DFT results

We ran HSE on hexagonal GaInO₃ (P6₃/mmc) and found that its calculated smallest direct gap is 3.480 eV. Experimentally, GaInO3 (β-Ga2O3 type, C2/m) has a band gap of 3.3 eV (approximate). We ran LAK on GaScYN₃ (P3m1) and found that its calculated smallest direct gap is 2.396 eV. When h-BN (P63/mmc) (+1% biaxial strain in the (0001) plane, other dimensions held) is calculated with GW (G0W0@PBE), the calculated smallest direct gap is 4.807 eV. In experiments on BN (hexagonal (h-BN), P63/mmc), the smallest direct gap is 6.4 eV (film, 300 K, photocurrent spectroscopy). When AlScY₆N₈ (C2/m) is calculated with RPBE, the calculated smallest direct gap is 0.570 eV. When In₂S₃ (R3̄m) (+2% uniaxial strain along [1-100]) is calculated with HSE06@PBE, the calculated smallest direct gap is 1.704 eV. In the lab, unstrained In2S3 (β, tetragonal, spinel type, I41/amd) shows a smallest direct gap of 2.03 eV. When AlGaCu₂O₄ (P2/m) (at 10 GPa) is calculated with HSE, the calculated smallest direct gap is 3.108 eV. When Al₃P₂As (Imm2) (+0.8% biaxial strain in the (001) plane) is calculated with GLLB-SC, the calculated smallest direct gap is 2.643 eV. When pre-perovskite PbTiO3 (I4/m) is calculated with PBE0, the calculated smallest direct gap is 4.414 eV.